Calculated properties

Y2Zn2O5 in Pbcn was studied in r2SCAN meta-GGA, where its formation energy per atom equals -2.79 eV/atom.

Within r2SCAN meta-GGA, Mo2YN5 in P-1 is found to have a cell volume per atom of 11.4 Å^3/atom.

Within r2SCAN meta-GGA, Nb3N in C2221 is found to have a cell volume per atom of 15.0 Å^3/atom.

Within r2SCAN meta-GGA, the (210) facet of Ir2FeMg in Fm-3m is found to have a surface energy of 2.44 J m⁻².

Within r²SCAN+rVV10, Ni2SbP in P21/m is found to have a magnetic moment of 0.00 μB per atom.

SnMnBi2S6 in R3 was studied in r²SCAN+rVV10, where its largest atomic magnetic moment equals 4.27 Bohr magnetons, its μ0M equals 0.00 T and its E(lowest non-FM order) − E(FM) equals -14 meV per magnetic atom.

Within r²SCAN+U, CrReO4 in C2/m is found to have a cell volume per atom of 10.3 Å^3/atom. Experimentally, it has a volume of 10.23 Å³/atom (diffraction).

Within r2SCAN meta-GGA, Sc4YN5 in P-3m1 is found to have a formation energy per atom of -2.09 eV/atom.

Within optB86b-vdW, Hg2Li2Te3 in R-3m is found to have a cell volume per atom of 30.5 Å^3/atom.

Al5MnNb2 in P4/nmm was studied in r2SCAN meta-GGA, where its mass per unit volume equals 4.94 g cm⁻³, its decomposition energy (negative if stable) equals 39 meV per atom, its E_coh equals 4.64 eV/atom and its D(EF) equals 0.35 per eV per atom.

TiTc in Pm-3m was studied in r2SCAN meta-GGA, where its mass per unit volume equals 8.20 g cm⁻³, its E_coh equals 6.00 eV/atom and its D(EF) equals 0.791 per eV per atom.

Ti2Y2O7 in C2/m was studied in AFQMC on cohesion (against r²SCAN), where its auxiliary-field quantum Monte Carlo correction to the cohesive energy equals -0.07 eV/atom.

SnSc2O5 in P-1 (spin-unpolarized) was studied in r2SCAN meta-GGA, where its mass per unit volume equals 5.00 g cm⁻³ and its E_coh equals 6.21 eV/atom.

Within a test of r²SCAN+U's magnetic order (no splitting calculated), MnCd2O4 in Pbam (remark: not an altermagnet, but too close in energy to one to be ranked) is found to have an average altermagnetic spin splitting (HSE06) of 0.000 eV.

Within r2SCAN meta-GGA, Al2Ir3Mn2 in I4/mmm is found to have a shear modulus of 112 GPa and a Young's modulus of 282 GPa.

Sr12Co4MnGa6RhAs6O18 in C222 was studied in DFT (PBEsol), where its largest atomic magnetic moment equals 0.82 Bohr magnetons, its μ0M equals 0.00 T, its abs(P(EF)) equals 19 % and its E(lowest non-FM order) − E(FM) equals 8 meV per magnetic atom.